First-principles data

We ran r²SCAN on zinc-blende InAs (F-43m) and found that its volume per atom is 28.5 Å³/atom. In experiments on it, the volume is 27.79 Å³/atom (diffraction).